According to MACE-MPA-0 (machine-learned potential), Cu2GaBSe4 (space group I-4) has an E_form of -0.3 eV per atom.

At the PET-OMAD-S (machine-learned potential) level, cubic indium(III) arsenide (space group F-43m, no. 216) shows a V/N of 28 Å³ per atom. Measurements on it find a volume of 27.79 Å³/atom (diffraction).

At the MACE-MPA-0 (machine-learned potential) level, ordered PdTe1.25S0.75 (space group R3, no. 146) shows a G_Hill of 11.42 GPa, a VRH-averaged elastic modulus E of 32.03 GPa and a maximum phonon frequency at Γ (simulation cell) of 191.1 cm^-1.

At the DFT-LDA level, a sheet of tetragonal cuprous iodide (2L) shows an electron affinity of 2.6 eV. Experimentally, CuI (F-43m) has an electron affinity of 3 eV.

At the DFT-LDA level, TiW (space group Cmmm, no. 65) shows an electronic density of states near the Fermi level (within about 0.4 eV) of 1.200 states/eV per atom.

According to GGA-PBEsol, Lu2Pt2BiSb (space group R3m) (remark: doubtful) has an electronic density of states near the Fermi level (within about 0.2 eV) of 0.032 states/eV per atom.

According to GGA-PBEsol, the (110) surface of SnSiO4 (space group C2221) (5.1 Å film) (remark: doubtful) has a closest atom–atom distance of 1.613 Å.

At the HSE06@PBE level, the (010) surface of SrCl2 (space group Pnnm) (6.6 Å film) shows an electron affinity of 2.1 eV.

According to GGA-PBEsol, FeB-type titanium monosilicide(001) surface (5.0 Å slab) has a vacuum work function of 4.4 eV.

According to DFT-LDA, fluorite-type AuIn2(110) surface (4.6 Å slab) (remark: doubtful) has a vacuum work function of 4.3 eV.

At the HSE06@PBE level, the (100) surface of CdHgZnTe3 (space group Imm2) (4.5 Å film) shows a calculated band-gap energy of 2.3 eV.

According to RPBE, a neutral vacancy on the Si sublattice (site 3 of 3) in ordered Ge0.25Si0.75 (space group Pmm2, no. 25) (+1% equibiaxial strain in (100) ∥ cubic {110}, supercell size: 32 atoms, μ at the Si-rich limit) (remark: doubtful: it includes the strain energy of another functional's geometry) has a defect formation enthalpy ΔH_f of 2.9 eV.

At the GGA-PBE level, PdAu2(001) surface (space group Cmcm, no. 63) (10.3 Å slab) (remark: doubtful) shows an electronic density of states near the Fermi level (within about 0.2 eV) of 0.380 states/eV per atom.

At the r²SCAN level, Pt3Pd2Ni3Si4 (space group Pm, no. 6) shows an electronic density of states near the Fermi level (within about 0.4 eV) of 0.193 states/eV per atom.

According to PET-OMat-S (machine-learned potential), NaLiCo2O4 (space group C2/m) has a G_Hill of 81.47 GPa, a VRH-averaged elastic modulus E of 203.9 GPa, a Hill-averaged Poisson ratio of 0.251, a longitudinal sound velocity v_l (polycrystalline) of 7.067 km s⁻¹, an aggregate shear-wave velocity V_S of 4.073 km s⁻¹ and a θ_D from the mean sound velocity of 648.5 K.

At the DFT-LDA level, SrPbTi2O6 (space group I-42m, no. 121) shows an E_form of -3.1 eV per atom.

According to GGA-PBEsol, rock salt niobium(IV) carbide(110) surface (space group Fm-3m, no. 225) (9.4 Å slab) has a vacuum work function of 3.9 eV. In experiments on NbC (Fm-3m), the work function is 4.02 eV (298 K).

According to GGA-PBE, AgCu2AuSn2(100) surface (space group I4mm, no. 107) (8.4 Å slab) has a surface energy per unit area of 0.7 J m⁻².

According to GGA-PBE, Cl on the O site (next to 1 W) in α-tungstic oxide (space group P4/nmm, no. 129) (1/24 substitution) has a lattice constant a of 5.332 Å, a length of lattice vector c of 4.263 Å, a ⟨d_NN⟩ at the dopant site of 2.377 Å and a volumetric strain based on volume per atom of 5.647 %.

At the GGA-PBE level, the (100) surface of MgNb2O6 (space group P-421m) (4.8 Å film) shows an electron affinity of 4.2 eV.

According to GGA-PBE, S on the Sb site in CuAu-ordered GaSb0.5As0.5 (space group P-4m2, no. 115) (1/8 substitution) has a lattice constant a of 4.215 Å, a length of lattice vector c of 5.979 Å, an average distance from the dopant site to its 4 nearest neighbors of 2.531 Å and a volumetric strain based on volume per atom of -1.050 %.

According to PBEsol+D3(BJ), LiInAsCl (space group R3m, no. 160) has a calculated max. energy gap near E_F of 0.896 eV and a calculated occupied-unoccupied gap of 0.896 eV.

According to rev-vdW-DF2, rhombohedral indium sesquioxide(0001) surface (4.9 Å slab) has an electron affinity of 4.8 eV. Experiment gives In2O3 (Ia-3) an electron affinity of 4.3 eV.

At the GGA-PBE level, hafnium mononitride(10-10) surface (space group P63/mmc, no. 194) (10.9 Å slab) shows an electronic density of states near the Fermi level (within about 0.2 eV) of 0.387 states/eV per atom.

According to DFT-LDA, a sheet of NbWN2Cl2 (space group Cm, no. 8) (layer number N = 1) (remark: doubtful) has a vacuum work function of 4.3 eV.

According to GGA-PBEsol, a neutral Y self-interstitial in lanthanum yttriate (space group P2/m, no. 10) (30-atom host supercell) (remark: doubtful: the moment doesn't fit the electron count, so bands are partly filled on this k-mesh) has a total spin magnetic moment of the cell of 1.111 Bohr magnetons and a largest on-site spin moment of 0.464 Bohr magnetons.

According to optB88-vdW, a neutral vacancy on the Nb sublattice in NbMoTe4 (space group P-6m2, no. 187) (supercell size: 24 atoms, reference: pure elements) (remark: doubtful: it includes the strain energy of another functional's geometry) has a defect formation enthalpy ΔH_f of 2.5 eV.

According to HSE06@PBE, ordered TlCl0.5I0.5 (space group Amm2, no. 38) has a calculated minimum direct band gap of 2.086 eV.

According to DFT-LDA, the (010) surface of Au2Ag (space group Immm) (10.2 Å film) has an electronic density of states near the Fermi level (within about 0.2 eV) of 0.296 states/eV per atom.

At the HSE06+D3(BJ)-ATM level, ordered GaAs0.25P0.25Sb0.5 (space group Pm, no. 6) (remark: doubtful: it includes the strain energy of another functional's geometry) shows an E_mix (ref. Ga2AsSb and Ga2PSb, both Pmc21) of 2.706 meV per atom.

At the DFT-LDA level, Ag on the Cu site (site 3 of 3) in η2-AlCu (1/15 substitution) shows an electronic density of states near the Fermi level (within about 0.4 eV) of 0.185 states/eV per atom.

At the PBEsol+D3(BJ) level, copper(001) surface (space group Fm-3m, no. 225) (9.1 Å slab) shows a vacuum work function of 4.3 eV. In the lab, it shows a work function of 4.59 eV (fcc, single crystal, (001) face).